Calculated properties

| Formula | Symmetry | System | Functional | Result | observed |
|---|---|---|---|---|---|
| B3 ZnO | - | temperature: 300 | Boltzmann equation in r2SCAN | avg. lattice thermal conductivity (LTC) at 300 K with the r2SCAN meta-GGA 52.9 W/(m·K); κ_lat along the lowest-conductivity axis (T = 300 K, BTE, r²SCAN) 52.95 W/(m·K); ratio of maximum to minimum directional lattice thermal conductivity at 300 K from the Boltzmann transport equation with the r2SCAN functional 1.00; mean relative phonon linewidth at 300 K (BTE, r2SCAN) 0.72 %; coherence fraction κC/(κP + κC) at 300 K from r2SCAN BTE calculations 0.50 % | ZnO (hexagonal, P63mc): thermal conductivity 54 W/(m K) (300 K, mean over crystal axes) |
| ScSiTe3 | R-3 | wavelength: 500 | HSE06 with independent particles | HSE06 high-frequency dielectric constant in the independent-particle approximation 9.57 | - |
| La2Ti2O5S2 | I4/mmm | - | r2SCAN | high-frequency dielectric constant ε∞ 6.23; lowest Γ-point optical vibrational wavenumber -90 cm^-1; highest optical phonon frequency for q → 0 including the nonanalytic term 1025 cm^-1 | - |
| Nb5GeSb2(211) | I4/mcm, No. 140 | - | r2SCAN+rVV10 | surface energy γ 1.91 J/m2 | - |
| B2 ZnCu | - | - | phonons alone in PBEsol, at 300 K | 300 K mean free path of conduction electrons 17.0 nm | - |
| NbCrO4 | Pbcn, No. 60 | - | r2SCAN+U | modulus of elasticity in shear 112 GPa; elastic modulus (E) 292 GPa | NbCrO4 (alloy, P42/mnm): shear modulus 100 GPa, Young's modulus 253 GPa |
| InRh2Sc(114) | I4/mmm, No. 139 | - | r2SCAN | surface energy γ 1.57 J/m2 | - |
| AgCu2PSe4 | I-42m | - | r2SCAN | bulk modulus 64 GPa | - |
| TaTiCaNaO6 | Pc, No. 7 | - | r2SCAN | total magnetic moment per atom 0.00 μB/atom | - |
| MoGaO3 | R3m, No. 160 | - | r2SCAN+U | cell volume per atom 11.2 Å³/atom | - |
| YSbTe4 | P4mm, No. 99 | - | r2SCAN, from the Fermi surface | direction-averaged plasma frequency 5.08 eV | - |
| Al5La9S21 | R3, No. 146 | - | r2SCAN | εs 16.9 | - |
| NaN3 | Pnnm | - | r2SCAN | modulus of elasticity in shear 13 GPa; elastic modulus (E) 33 GPa | - |
| TiGeO4 | Cmmm, No. 65 | temperature: 300, grain: 20 | Boltzmann equation in PET-MAD, on a structure that the potential relaxed and DFT didn't | wave-like tunneling fraction of κL at 300 K from the Boltzmann transport equation with a machine learning potential 2.90 %; 4-phonon scattering normalised by total scattering for heat-transporting modes at 300 K (phonon Boltzmann equation, MLFF) 6.6 %; MLIP-BTE mean free path Λ50 at 50% thermal conductivity accumulation at 300 K 20.8 nm; a-axis lattice thermal conductivity at 300 K (BTE, machine-learned potential) 15.51 W/(m·K); lattice thermal conductivity along the b axis at 300 K from the Boltzmann transport equation with a machine-learning potential 12.80 W/(m·K); lattice thermal conductivity along [001] at 300 K obtained by solving the BTE with MLIP force constants 25.27 W/(m·K) | - |
| HfCuPS | P3m1 | - | r2SCAN | cell volume per atom 17.9 Å³/atom | - |
| ZrTeS | P21/m, No. 11 | temperature: 600, bands: hse06, doping: 20 | Boltzmann transport at a constant relaxation time (r2SCAN's bands fitted to HSE06's, with spin-orbit coupling) | Seebeck coefficient at 600 K and an electron concentration of 10²⁰ cm⁻³ in the constant relaxation time approximation -185 μV K⁻¹; inertial (conductivity) effective mass at 600 K with 10²⁰ electrons/cm³ 0.73 m_0; n-type Nv*K* at 600 K and a carrier density of 10²⁰ cm⁻³ 2.3; n-type PF_max (600 K, τ = 10 fs) 25.3 μW/(cm K²); peak thermoelectric power factor (PF) for electrons along the most favorable axis at 600 K with a constant relaxation time of 10 fs 47.2 μW/(cm K²); n-type power factor anisotropy at 600 K (best-axis peak over worst-axis value at the same doping) 25.4 | - |